DFT results

We ran r2SCAN+rVV10 on TlBa₂Br₅ (thallium barium bromide) (I4/mcm, tetragonal) and found that its net magnetic moment μ is 0.00 μ_B/atom.
In experiments on BiMn (P63/mmc), the saturation moment per atom is 2.05 μB (5 K, SQUID magnetometry). We ran DFT-r2SCAN on low-temperature phase BiMn and found that its net magnetic moment μ is 1.98 μ_B/atom.
We ran DFT-r2SCAN on the Mn-Fe-Al compound MnFeAl₄ (F222, orthorhombic) and found that its net magnetic moment μ is 0.17 μ_B/atom.
When the Sc-Pd-Cu-Au compound ScPd₂CuAu₆ (Cmmm, orthorhombic) is calculated with DFT-r2SCAN, the net magnetic moment μ is 0.00 μ_B/atom.
We ran DFT-PBE on Zr₂Ni₂InSb (zirconium nickel indium antimonide) (P-4m2, tetragonal) and found that its net magnetic moment μ is 0.00 μ_B/atom.
When V₃GaN (vanadium gallium nitride) (Cmcm, orthorhombic) is calculated with DFT-r2SCAN (remark: the magnetic order is undecided), the net magnetic moment μ is 0.00 μ_B/atom.
When Te₄O₁₁F₂ (C2, monoclinic) is calculated with DFT-r2SCAN, the net magnetic moment μ is 0.00 μ_B/atom.
When Na₃MnCrS₅ (sodium manganese chromium sulfide) (C2/m, monoclinic) is calculated with DFT-PBE, the net magnetic moment μ is 0.00 μ_B/atom.